Calculated properties

compound	symmetry	theory	remark	net magnetic moment [μB per atom]	measured
LaSi	Cmcm	r²SCAN	-	0.00	-
Er₆Al₂Ge₇	#12	r²SCAN	4f moments left out	0.00	-
YF3	P-3c1	r²SCAN	-	0.00	-
AuNpN	#129	r²SCAN	-	0.99	-
kagome Fe₃Sn₂	#166	r²SCAN	-	1.47	net moment = 1.26 μB/atom (roughly, at 5 K, by magnetometry, on a single crystal)
SrMgO₂	#152	r²SCAN	-	0.00	-
Ni₉SnSi₂	#123	r²SCAN	the magnetic order is undecided	0.04	-
PtTl₂	#140	r²SCAN	-	0.00	-
Fe4Pt	I4/m	r²SCAN	-	2.38	-
ZrFe₆Ge₄	#166	r²SCAN	-	0.00	-
Ca2Hg	Pnma	r²SCAN	-	0.00	-
Ga2GeTe	I-42d	r²SCAN	-	0.00	-
CuZn₃	#194	r²SCAN	-	0.00	-
Ca₃Hg₂	#127	r²SCAN	-	0.00	-
dititanium carbide	#62	r²SCAN	-	0.00	-
fergusonite LuNbO4	C2/c	r²SCAN	-	0.00	-
CrAu₄	#87	r²SCAN	-	0.00	-
Na2SeO3	P21/c	r²SCAN+rVV10	-	0.00	-
GaAl₂N₃	#8	r²SCAN+rVV10	-	0.00	-
L12 scandium trialuminide	-	r²SCAN	-	0.00	-
TiAl₂	#62	r²SCAN	-	0.00	-
MgNi₂P	#62	r²SCAN	-	0.00	-
La₃Ga₂Al₉	#71	r²SCAN	-	0.00	-
AlGeTe₃	#162	r²SCAN	-	0.00	-
aluminum oxyfluoride	#62	r²SCAN	-	0.00	-
Ba₆ZrS₈	#225	r²SCAN	-	0.00	-
rock-salt NbC	Fm-3m	r²SCAN	-	0.00	-
Hf5Si3	P63/mcm	r²SCAN	-	0.00	-
Ta₅Ga₂Si	#140	r²SCAN	-	0.00	-
ZrCoZn	Imma	r²SCAN	-	0.29	-
Zr₃Te	#82	r²SCAN	-	0.00	-
MgGeP2	I-42d	r²SCAN	-	0.00	-